Calculated properties

We ran PBEsol on Zn2Nb3 (space group I4/mmm) and found that its heat of formation is 0.05 eV atom⁻¹.
When ReRa2NaO6 (space group Fm-3m) is calculated with revTPSS, the theoretical bandgap energy is 1.96 eV.
We ran SevenNet-0 (machine-learned potential) on ordered Ta0.5Nb0.5W (space group Pmmm) and found that its lowest q = 0 optical phonon frequency ν_opt (minus sign if imaginary) is 71.45 cm^-1.
When Ru7Ni2 (space group Immm) is calculated with PET-OMat-S (machine-learned potential), the lowest q = 0 optical phonon frequency ν_opt (minus sign if imaginary) is 66.56 cm^-1.
When In4Au2Sb (space group I4mm) is calculated with PET-OMAD-S (machine-learned potential), the volume is 22.7 Å^3/atom.
We ran HSE06 on 3R-silver indium oxide (under +3.6% shear between [11-20] and [0001]) and found that its theoretical bandgap energy is 1.61 eV. In the lab, unstrained AgInO2 (R-3m) shows a band gap of 2.0 eV.
We ran r²SCAN on TaPCl (space group Cm) ((001) biaxial strain, ε∥ = +2%, ε⊥ = 0) and found that its DOS near EF (about ±0.2 eV) is 0.244 states/eV per atom.
We ran MN15-L on Ni3N2 (space group R-3c) and found that its DOS near EF (about ±0.2 eV) is 1.052 states/eV per atom.
When BaAs2F8 (space group C2/m) is calculated with PET-MAD-S 1.6+D3(BJ) (machine-learned potential), the volume is 14.6 Å^3/atom.
We ran LDA on tetragonal perovskite strontium hafnate and found that its theoretical lowest direct band-gap energy E_dir is 4.027 eV. Measurements on SrHfO3 (Pnma) find a band gap of 6.1 eV (film, spectroscopic ellipsometry).
We ran r2SCAN+rVV10 on carbon dioxide (space group P4_2/mnm) (pressurized to 2 GPa) and found that its cell parameter a is 3.988 angstrom, its unit cell dimension c is 4.506 angstrom, its crystallographic density Dx is 2.040 g cm⁻³ and its average nearest-neighbor distance ⟨dNN⟩ is 1.159 angstrom. Experimentally, CO2 (dry ice, Pa-3) at ambient pressure has a density of 1560 kg/m³.
When Ca2Ga6SiGe (space group Amm2) is calculated with PET-OMat-S (machine-learned potential), the volume is 20.8 Å^3/atom.
We ran PET-OMat-S+D3(BJ) (machine-learned potential) on SnLa2Br2 (space group R-3m) (-1% (0001) biaxial strain) and found that its volume is 34.6 Å^3/atom.
When Pt3Ta (space group Pm-3m) (-2% (110) biaxial strain) is calculated with PBEsol, the DOS near EF (about ±0.2 eV) is 1.093 states/eV per atom, the mean Fermi velocity ⟨vF⟩ is 2.652 10⁵ m/s, the strain energy per atom is 11.50 meV per atom and the mean biaxial stress (tension positive) is -5.295 GPa.
We ran PET-OMat-S (machine-learned potential) on Ti3V2Si4 (space group P2_1/c) (+1.5% (001) biaxial strain) and found that its volume is 14.8 Å^3/atom.
When VTa2SiC4 (space group P3m1) is calculated with PET-OMAD-S (machine-learned potential), the lowest q = 0 optical phonon frequency ν_opt (minus sign if imaginary) is 67.85 cm^-1.
When weberite-type NbLa3O7 (space group Pnma) is calculated with r²SCAN, the total (electronic + ionic) dielectric constant is 31.8.
When HgCsN3O6 (space group R3) is calculated with BEEF-vdW, the electron band mass is 0.35 m0.
We ran HSE06+D3 on C8H16N2O8S2 (space group P-1) (-0.5% uniaxial strain along [001]) and found that its volume is 9.0 Å^3/atom. Measurements on unstrained C8H16N2O8S2 (P-1) find a volume of 9.32 Å³/atom (295 K, diffraction).
We ran LAK on PbGeP2 (space group I-42d) and found that its volume is 25.8 Å^3/atom.
We ran PBEsol on Zr2N2Te (space group Immm) (+1% (001) biaxial strain) and found that its volume is 19.5 Å^3/atom.
When Ni7Zr (space group P-6m2) (lattice parameters set to NbNi7 values) is calculated with r²SCAN, the theoretical bandgap energy is 0.00 eV.
When PdCo (space group P3m1) is calculated with MACE-MPA-0 (machine-learned potential), the volume is 13.3 Å^3/atom.
When Cu2TeBr6 (space group R-3) is calculated with MACE-MPA-0+D3(BJ) (machine-learned potential), the incompressibility is 18 GPa.